Calculated properties

When BaSe (Fm-3m) is measured, the band gap is 3.42 eV (NaCl structure, 2 K, indirect, X-Gamma). According to PBE0@PBE, NaCl-type BaSe has a computed band gap of 3.51 eV.
According to HSE06@PBE, an ordered Zr₀.₅Hf₀.₅O₂(010) slab in P2₁/m, monoclinic (5.2 Å thick layer) has a computed band gap of 4.67 eV.
According to DFT (PBEsol), a SnGe₂SeTe₂(112̄0) slab in P3m1, trigonal (6.3 Å thick layer) has a computed band gap of 0.68 eV.
According to r²SCANh, HgZnSeTe in P3m1 has a computed band gap of 0.57 eV.
At the DFT (PBEsol) level, MnFeB₂ in Pmc2₁, orthorhombic shows a computed band gap of 0.00 eV.
At the r2SCAN meta-GGA level, a TiNbO₄(010) slab in Pnc2, orthorhombic (7.0 Å thick layer) shows a computed band gap of 0.00 eV.
At the HSE06@PBE level, a SrTe₂(001) slab in Pa3̄, cubic (4.0 Å thick layer) shows a computed band gap of 2.22 eV.
At the HSE06@PBE level, a sheet of H5As3O10 in P-1 (2 layers) shows a computed band gap of 5.11 eV.
According to HSE06@PBE, a sheet of WMo2S6 in Cm (2 layers) has a computed band gap of 1.76 eV.
At the r²SCAN+rVV10 level, a 2D sheet of TaWS₂Te₂ in Cm, monoclinic (2-layer) shows a computed band gap of 0.00 eV.
At the DFT-LDA level, TiNiSi in P4/nmm shows a computed band gap of 0.00 eV.
At the DFT (PBEsol) level, an Ir₃Rh(100) slab in I4/mmm, tetragonal (7.6 Å thick layer) shows a computed band gap of 0.00 eV.
Experiment gives MoSSe (P3m1) a band gap of 1.96 eV (film, 1 layer, 13 K, scanning tunnelling spectroscopy). According to HSE06@PBE, a 2D sheet of MoSSe in P3̄m1, trigonal (3-layer) has a computed band gap of 1.22 eV.
At the DFT-LDA level, Sr2TiSnO6 in I4/m shows a computed band gap of 3.02 eV.
As measured, Al0.75Ga0.25N (alloy, wurtzite, P63mc) has a band gap of 5.25 eV (film, 300 K, deep-UV photoluminescence). At the DFT (PBE) level, Al3GaN4 in P63mc shows a computed band gap of 3.39 eV.
According to GW (G0W0@PBE), ordered Si₀.₃₇₅Ge₀.₆₂₅ in P4̄3m, cubic has a computed band gap of 0.94 eV.
At the LAK level, AgNiAu2Sn2 in Cmcm shows a computed band gap of 0.00 eV.
At the r2SCAN meta-GGA level, HfSi3O8 in Immm shows a computed band gap of 4.28 eV.
Experimentally, bulk In (I4/mmm) has a band gap of 0 eV (a metal, no gap). At the PBE+D3(BJ) level, a body-centered tetragonal In(001) slab (8.6 Å thick layer) shows a computed band gap of 0.00 eV.
As measured, SbSI (paraelectric orthorhombic Pnma) has a band gap of 1.89 eV (single crystal, 300 K, optical absorption spectroscopy). According to GW (G0W0@PBE), SbSI in P2₁/m, monoclinic has a computed band gap of 2.03 eV.
At the HSEsol level, Sb₂Se₂Te in R3̄m, rhombohedral shows a computed band gap of 0.36 eV.
At the MS2 level, Ge shows a computed band gap of 0.42 eV.
In the lab, Ba0.5Sr0.5TiO3 (alloy, Pm-3m) shows an optical gap of 3.05 eV (film, spin-coated at 5500 rpm on Si(100), annealed 850 C, reflectance Tauc plot). At the r2SCAN meta-GGA level, BaSrTi₂O₆ in R3m, rhombohedral shows a computed band gap of 2.63 eV.
When VO2 (C2/m) is measured, the band gap is 0.6 eV (give or take 0.1, in a phase that strain holds, at an unstated temperature, by infrared spectroscopy and ellipsometry, on a twinned crystal). According to DFT (PBE), a (100)-oriented surface of VO₂(B) (5.7 Å thick layer) has a computed band gap of 0.00 eV.